First-principles data

A neutral Ru-on-Al antisite in B2 RuAl [Pm-3m] (32-atom cell) was studied in r2SCAN, where its density of electronic states g(E) within roughly 0.4 eV on either side of the Fermi level equals 0.765 states/eV per atom.
A tin-for-antimony substitution (7-fold site) in Mo3Sb7 [No. 229] (3.57% Sn substitution) was studied in r2SCAN, where its density of electronic states g(E) within roughly 0.4 eV on either side of the Fermi level equals 0.790 states/eV per atom.
A neutral missing selenium atom (site 1 of 3) in W2SSe3 [No. 156] (supercell size: 24 atoms, reference: pure elements) was studied in LDA (remark: doubtful: it includes the strain energy of another functional's geometry), where its defect formation enthalpy ΔH_f equals 3.14 eV.
Within HSE06@PBE, a HfO2(100) slab [No. 137] (t_film = 8.9 Å) is found to have an ionization potential (IP) of 6.28 eV.
Sn3Ge3C2 [R3m] was studied in PBEsol (remark: doubtful: the cell and its end members may not have kept one structure), where its mixing energy relative to Sn3C5 and Sn3Ge5 in the P-43m structure equals 147.1 meV/atom.
Within PBEsol, the (10-10) surface of ZrSiC2 [P63mc] (11.4 Å film) is found to have an electron affinity of 3.01 eV.
Within PBEsol, a neutral missing nitrogen atom (next to 3 Si) in Ge3Si3N8 [No. 174] (28-atom host supercell) is found to have a computed largest gap near E_F of 2.145 eV and a computed electronic gap between occupied and empty levels of 0.000 eV.
Within r2SCAN, B substituting for C (site 1 of 2) in Ta6C2N [P312] (1 in 6) is found to have a lattice parameter along the a axis of 5.383 Å, a cell length c of 4.913 Å, a mean distance between the dopant and its 6 nearest neighbours of 2.205 Å and a ΔV_atom/V_atom of 0.692 %.
Within PBE, the (100) surface of FeB-type TiSi [Pnma] (6.5 Å film) (remark: doubtful) is found to have a density of electronic states g(E) within roughly 0.2 eV on either side of the Fermi level of 0.567 states/eV per atom.
a Sn5C4Ge(11-20) slab [No. 160] (t_film = 7.5 Å) was studied in PBEsol, where its surface energy γ equals 1.17 J/m².
Within PBEsol, a half-Heusler YPtSb(110) slab (t_film = 4.6 Å) is found to have an electron affinity of 3.33 eV.
Within PBEsol, a ZrS2(100) slab [No. 29] (t_film = 12.8 Å) is found to have a surface energy γ of 1.07 J/m².
An arsenic-for-germanium substitution (site 4 of 5) in Sn3Ge5 [No. 26] (10% As substitution) was studied in PBEsol, where its lattice parameter along the a axis equals 4.322 Å, its b equals 7.346 Å, its cell length c equals 13.82 Å, its mean distance between the dopant and its 4 nearest neighbours equals 2.581 Å and its ΔV_atom/V_atom equals 1.100 %.
Within LDA, a neutral native sulfur interstitial in Cd2TeS [No. 115] (supercell size: 32 atoms, reference: pure elements) (remark: doubtful: it includes the strain energy of another functional's geometry) is found to have a defect formation enthalpy ΔH_f of 0.37 eV.
Within SevenNet-0 (machine-learned potential), a mercury-for-gold substitution in InAuSb2 [No. 156] (1/9 substitution) is found to have an energy of substitution of 0.04 eV.
Within PBEsol, an antifluorite Li2S(111) slab (t_film = 16.4 Å) is found to have a surface energy γ of 0.38 J/m².
Within PBE, a MnP-type NiSi(001) slab [No. 62] (t_film = 11.2 Å) is found to have a mean nearest-neighbour distance of 2.283 Å, an extent of the slab's atomic coordinates along the surface normal of 9.793 Å and a minimum nearest-neighbour distance of 2.254 Å.
The (100) surface of IrRh5 [C2/m] (13.3 Å film) was studied in PBE, where its mean nearest-neighbour distance equals 2.679 Å, its extent of the slab's atomic coordinates along the surface normal equals 10.99 Å and its minimum nearest-neighbour distance equals 2.666 Å.
GdFe2Ge2 [No. 139] was studied in MACE-MPA-0 (machine-learned potential) (remark: doubtful: it relaxed to a cell whose proportions differ from the given one's by over 8%), where its elastic stiffness coefficient c44 equals 46.96 GPa, its Voigt-Reuss-Hill Poisson ratio ν_VRH equals 0.318, its polycrystalline longitudinal elastic wave velocity v_l equals 4.208 km/s, its transverse elastic wave velocity in the polycrystal equals 2.175 km/s and its Θ_D (elastic) equals 286.3 K.
Within rVV10, a tetragonal LiInO2(110) slab (t_film = 7.7 Å) is found to have a computed minimum direct band gap of 1.421 eV.
The (311) surface of Ag [Fm-3m] (12.5 Å film) was studied in BLYP, where its vacuum work function equals 3.86 eV. Experimentally, Ag (Fm-3m) has a work function of 4.26 eV (flagged relatively uncertain, photoemission).
Within AM05, corundum-type Ti2O3 [No. 167] (remark: doubtful) is found to have a density of electronic states g(E) within roughly 0.4 eV on either side of the Fermi level of 0.466 states/eV per atom.
Within PBEsol, a tin-for-arsenic substitution in BaCu2PAs [No. 107] (1/5 substitution) is found to have a density of electronic states g(E) within roughly 0.4 eV on either side of the Fermi level of 0.422 states/eV per atom.
Within r2SCAN+rVV10, 2H-MoTe2 [No. 194] is found to have a computed band-gap energy of 0.87 eV. In the lab, it shows a band gap of 0.85 eV (ionic gate spectroscopy).